Computed values

With r²SCAN, we obtain for tetragonal RhNiLa2B2N2 [#115] (remark: metallic, and in good metals electrons carry most of the heat) a Wiedemann–Franz electronic thermal conductivity at 300 K of 31 W/m-K, a K/G of 2.24, a speed of longitudinal sound waves of 5.97 km/s, a S-wave velocity V_S of 3.16 km/s, a mean acoustic wave velocity of 3.53 km/s, a Debye temperature of 442 K and a glass limit of κ_lat of 1.2 W/m-K.

Calculations on NiAs-type PtSn [P63/mmc] with r²SCAN (remark: metallic, and in good metals electrons carry most of the heat) yield a Wiedemann–Franz electronic thermal conductivity at 300 K of 96 W/m-K, a K/G of 3.03, a speed of longitudinal sound waves of 4.04 km/s, a S-wave velocity V_S of 1.94 km/s, a mean acoustic wave velocity of 2.18 km/s, a Debye temperature of 238 K and a glass limit of κ_lat of 0.59 W/m-K.

Calculations on Cu3FeS4 [I-42m] with r²SCAN (remark: metallic, and in good metals electrons carry most of the heat) yield an electronic contribution to the thermal conductivity (WF law, PBEsol, 300 K) of 12 W/m-K, a K/G of 3.89, a speed of longitudinal sound waves of 5.10 km/s, a S-wave velocity V_S of 2.23 km/s, a mean acoustic wave velocity of 2.52 km/s, a Debye temperature of 288 K and a glass limit of κ_lat of 0.79 W/m-K.

With r²SCAN, we obtain for LiTbCu2P2 [P-3m1] (remark: metallic, and in good metals electrons carry most of the heat) a Wiedemann–Franz electronic thermal conductivity at 300 K of 20 W/m-K, a K/G of 1.51, a speed of longitudinal sound waves of 5.22 km/s, a S-wave velocity V_S of 3.10 km/s, a mean acoustic wave velocity of 3.43 km/s, a Debye temperature of 414 K and a glass limit of κ_lat of 1.0 W/m-K.

With r²SCAN, we obtain for tetragonal Ti2ZrMg [#99] (remark: metallic, and in good metals electrons carry most of the heat) a Wiedemann–Franz electronic thermal conductivity at 300 K of 11 W/m-K, a K/G of 1.83, a speed of longitudinal sound waves of 5.58 km/s, a S-wave velocity V_S of 3.13 km/s, a mean acoustic wave velocity of 3.49 km/s, a Debye temperature of 383 K and a glass limit of κ_lat of 0.89 W/m-K.

With r²SCAN, we obtain for A15 Mo3Ge [#223] (remark: metallic, and in good metals electrons carry most of the heat) a Wiedemann–Franz electronic thermal conductivity at 300 K of 48 W/m-K, a K/G of 1.99, a speed of longitudinal sound waves of 6.51 km/s, a S-wave velocity V_S of 3.57 km/s, a mean acoustic wave velocity of 3.98 km/s, a Debye temperature of 480 K and a glass limit of κ_lat of 1.2 W/m-K. In the lab, it shows a Debye temperature of 510 K (polycrystal, calorimetric, low-temperature specific heat).

With r2SCAN+rVV10, we obtain for La4As3 [I-43d] (remark: metallic, and in good metals electrons carry most of the heat) a charge-carrier thermal conductivity LσT at 300 K calculated with r²SCAN of 3.3 W/m-K, a K/G of 2.01, a speed of longitudinal sound waves of 4.12 km/s, a S-wave velocity V_S of 2.25 km/s, a mean acoustic wave velocity of 2.51 km/s, a Debye temperature of 247 K and a glass limit of κ_lat of 0.52 W/m-K.

With r²SCAN, we obtain for TiTa2Mo3 [P4/mmm] (remark: metallic, and in good metals electrons carry most of the heat) a Wiedemann–Franz electronic thermal conductivity at 300 K of 51 W/m-K, a K/G of 4.86, a speed of longitudinal sound waves of 4.83 km/s, a S-wave velocity V_S of 1.94 km/s, a mean acoustic wave velocity of 2.20 km/s, a Debye temperature of 258 K and a glass limit of κ_lat of 0.75 W/m-K.

With r²SCAN, we obtain for ZrRhCuSi2 [I-4m2] (remark: metallic, and in good metals electrons carry most of the heat) a Wiedemann–Franz electronic thermal conductivity at 300 K of 26 W/m-K, a K/G of 2.31, a speed of longitudinal sound waves of 6.31 km/s, a S-wave velocity V_S of 3.30 km/s, a mean acoustic wave velocity of 3.70 km/s, a Debye temperature of 449 K and a glass limit of κ_lat of 1.2 W/m-K.

With r²SCAN, we obtain for cubic PdMoHf2 [#225] (remark: metallic, and in good metals electrons carry most of the heat) a Wiedemann–Franz electronic thermal conductivity at 300 K of 66 W/m-K, a K/G of 2.21, a speed of longitudinal sound waves of 4.58 km/s, a S-wave velocity V_S of 2.43 km/s, a mean acoustic wave velocity of 2.72 km/s, a Debye temperature of 310 K and a glass limit of κ_lat of 0.77 W/m-K.

With r²SCAN, we obtain for TmOs2 [P63/mmc] (remark: metallic, and in good metals electrons carry most of the heat) a Wiedemann–Franz electronic thermal conductivity at 300 K of 9.1 W/m-K, a K/G of 4.53, a speed of longitudinal sound waves of 4.18 km/s, a S-wave velocity V_S of 1.72 km/s, a mean acoustic wave velocity of 1.95 km/s, a Debye temperature of 224 K and a glass limit of κ_lat of 0.63 W/m-K.

Calculations on trigonal Y3PSe2 [#164] with r²SCAN (remark: metallic, and in good metals electrons carry most of the heat) yield a Wiedemann–Franz electronic thermal conductivity at 300 K of 29 W/m-K, a K/G of 1.65, a speed of longitudinal sound waves of 5.33 km/s, a S-wave velocity V_S of 3.09 km/s, a mean acoustic wave velocity of 3.43 km/s, a Debye temperature of 356 K and a glass limit of κ_lat of 0.78 W/m-K.